DFT results

Task: estimate the DFT (PBE) result for Fe3TeO6 in R3 (+1.5% uniaxial strain along [0001]).
Answer: average strain perpendicular to the loading direction -0.591 %

Experiment gives Sb (R-3m) a volume of 30.21 Å³/atom (299 K, diffraction).
Task: estimate the DFT (r2SCAN) result for Sb in I41/amd.
Answer: volume per atom 29.1 Å³/atom

Q: What does optB88-vdW give for Pb2TiSnO6 in P4/mmm (P4/mmm order with 33% unlike pairs)?
A: The energy relative to the Fm-3m ordering is 19.30 meV/atom.

Task: estimate the vdW-DF result for TiSn2S3Se3 in P3m1 (-2.4% biaxial strain in the (0001) plane).
Answer: average DOS within approximately ±0.2 eV of the Fermi level 0.096 states/eV per atom, elastic strain energy 11.63 meV/atom and average in-plane normal stress (+ tensile, − compressive) -3.074 GPa

Task: estimate the PBE+D3(BJ) result for NbPtSe4 in P2/m (at 2 GPa).
Answer: longest Nb–X distance (X = first-shell neighbor) 2.601 Å and ΔV/V -3.927 %

Task: estimate the SCAN result for ZrFePd in Imma.
Answer: average DOS within approximately ±0.2 eV of the Fermi level 0.854 states/eV per atom, DOS spin polarization near E_F -34.17 % and largest atomic spin magnetic moment 2.816 μ_B

Task: estimate the DFT (PBE) result for LaNi3Pb2 in P6/mmm (at 3 GPa).
Answer: volume per atom 19.7 Å³/atom

Task: estimate the DFT (PBE) result for TiGe in P63mc (on the lattice of SnGe).
Answer: theoretical minimum direct band gap 0.596 eV

Q: What does DFT (PBE) give for MnGe4Se2Te3 in I4mm?
A: The largest atomic spin magnetic moment is 4.236 μ_B.

Q: What does DFT (PBEsol) give for SnTiO2Se in Pmm2 (at 5 GPa)?
A: The unit-cell parameter a is 3.854 Å, the unit cell dimension b is 4.929 Å, the length of lattice vector c is 4.036 Å, the D_calc is 6.010 g cm⁻³ and the average nearest-neighbour interatomic distance is 2.156 Å.

Q: What does DFT (PBE) give for TiRuPd2Si8 in Cmmm (at 12 GPa)?
A: The theoretical E_g is 0.00 eV.

Q: What does DFT (PBEsol) give for Nd2O2Se in P-3m1?
A: The net magnetic moment μ is 1.20 μB/atom.